[DFT (LDA)] tau-MnAl (P4/mmm): electronic DOS in a window of about ±0.2 eV centered on the Fermi energy = 0.619 states/eV per atom, Fermi velocity averaged over the Fermi surface = 4.440 10⁵ m/s, DOS spin polarization near E_F = -31.26 %, largest atomic spin magnetic moment = 2.286 μB; vs lab value: MnAl (τ, P4/mmm): ordered moment 1.94 μB (for Mn)
[DFT (r2SCAN)] Mn2Sn (I4/mmm) (remark: doubtful): ΔH_f = 0.01 eV atom⁻¹
[DFT-PBEsol] HfPt2Ga (#194): ΔH_f = -1.00 eV atom⁻¹
[DFT-PBEsol] BaTiP2S8 (P-3): atomic volume = 21.1 Å³/atom
[DFT-PBEsol] NaCl-type CdS, +1.5% strain applied along the [001] axis (remark: without LO-TO splitting): highest phonon wavenumber at q = 0 (without LO–TO splitting) = 152 cm^-1; vs lab value: CdS (F-43m): highest zone-centre phonon 246 cm⁻¹ (film, 4.1 nm, 100 K, in situ resonant Raman)
[PET-OMat-S (machine-learned potential)] ZrSc3Ag4Ga4 (C2/m): bulk modulus = 84 GPa
[PET-OMat-S (machine-learned potential)] Sr2Si3Ge (Pmm2) (remark: without LO-TO splitting): highest phonon wavenumber at q = 0 (without LO–TO splitting) = 395 cm^-1
[evGW@r²SCAN] CaN2Cl2 (#12), (001) in-plane biaxial strain of +2.4%: computed E_g^dir = 10.94 eV
[DFT (r2SCAN)] CaAg2GeSi (#107): electronic DOS in a window of about ±0.2 eV centered on the Fermi energy = 0.274 states/eV per atom, directionally averaged bare plasma frequency = 5.446 eV, Drude plasma frequency for light polarized in the basal plane = 5.035 eV, ω_p ∥ c = 6.188 eV, (ρλ)_avg over directions = 15.48 10⁻¹⁶ Ω m², basal-plane ρλ = 18.17 10⁻¹⁶ Ω m²
[DD-RSH-CAM] SrPb5Te6 (#12), (010) plane strained biaxially by +4.5%, remaining dimensions unchanged: computed band gap E_g = 1.49 eV
[GFN1-xTB (tight binding)] Al6P5As (P3m1): lowest zone-center optical phonon frequency (negative if imaginary) = 47.29 cm^-1
[DFT (r2SCAN)] Hf2Ti2CN3 (#99): electron-phonon resistivity at 300 K = 27.4 μΩ·cm
[DFT (r2SCAN)] Cu2ZnSiS4 (#31), +2.25% uniaxial deformation along [001], cell otherwise fixed (remark: without LO-TO splitting): highest phonon wavenumber at q = 0 (without LO–TO splitting) = 507 cm^-1
[vdW-DF2] CaCu (#166): electronic DOS in a window of about ±0.2 eV centered on the Fermi energy = 0.549 states/eV per atom
[AM05] RbNa2As (#225): bulk modulus = 20 GPa
[DFT (r2SCAN)] Ca2Y2AgAuTe6 (#38): atomic volume = 29.7 Å³/atom